Computed values

| Formula | Symmetry | Case | Method | Remark | Result | measured |
|---|---|---|---|---|---|---|
| β-tellurium(VI) oxide | - | - | r2SCAN | - | lattice constant a 4.945 Å; lattice constant c 13.08 Å; density 6.317 g/cm³; mean distance to the nearest neighbour 1.917 Å | a = 4.9, c = 13.02 Å (powder X-ray diffraction), density 5.07 g/cm³ |
| Cd4SSe2Te | R3m | - | HISS | - | volume 29.1 Å³ per atom | - |
| rhombohedral InVO$_{2}$ | R-3m | - | PET-OMat-S (machine-learned potential) | without LO-TO splitting | highest zone-center phonon frequency 522 cm⁻¹ | - |
| trigonal Al$_{4}$AsSb$_{3}$ | P3m1 | - | BEEF-vdW | - | formation energy -0.20 eV per atom | - |
| V2MoO8 | Cmm2 | +1% uniaxial strain along [001] | r2SCAN | - | computed band gap 1.32 eV | - |
| trigonal Fe$_{9}$AlZn$_{2}$ | P-3m1 | - | PBEsol | - | net magnetic moment 1.70 μB per atom | - |
| tetragonal CaRh$_{2}$GaSi | I4mm | - | LAK | - | volume 18.0 Å³ per atom | - |
| rhombohedral PdPt$_{2}$Te$_{3}$Se$_{3}$ | R3 | - | PBEsol+DMFT | - | largest lasting moment of a d shell in the paramagnet 0.048 μB; largest instantaneous moment of a d shell 0.868 μB; mass enhancement of the quasiparticles 1.016 | - |
| Hf3Fe2Ni | P4/mmm | +1% uniaxial strain along [100] | OFR2 | - | density of states within about 0.2 eV of the Fermi level 0.781 states/eV per atom; energy relative to the unstrained cell 1.096 meV/atom; uniaxial stress, positive in tension 2.466 GPa | - |
| half-Heusler NbIrGe | F-43m | - | PBEsol | - | Poisson's ratio (Hill average) 0.330; longitudinal speed of sound in a polycrystal 5.284 km/s; transverse speed of sound in a polycrystal 2.663 km/s; elastic Debye temperature 341.8 K | - |
| orthorhombic TiSiTaC$_{3}$ | Imm2 | - | r2SCAN | - | formation energy -0.27 eV per atom | - |
| Ta4NiAl | I422 | - | HSE06 | - | volume 16.3 Å³ per atom | - |